First-principles data

[PBEsol] rock-salt ZnO [Fm-3m]: volume = 9.8 Å³/atom; vs measured: ZnO (P63mc): volume 11.90 Å³/atom (298 K, diffraction)
[PET-MAD-S 1.6 (machine-learned potential)] Ba₄N₂HI [R3̄m]: shear modulus (Hill average) = 21.25 GPa, Young's modulus (Hill average) = 53.48 GPa, elastic constant C11 = 65.91 GPa, elastic constant C12 = 25.07 GPa, elastic constant C13 = 20.63 GPa, elastic constant C33 = 67.38 GPa